First-principles data

Crystal, Symmetry, System, Functional, Result, lab value
ordered Sc0.5Al0.5N, C2/m, -, r2SCAN+D3(BJ), volume 9.8 A^3/atom, -
WS2, P6_3/mmc, "2D sheet, layer count 4", DFT-LDA, EA 4.31 eV, "WS2 (R3m): electron affinity 3.62 eV (film, 1 layer, inverse photoemission with UPS)"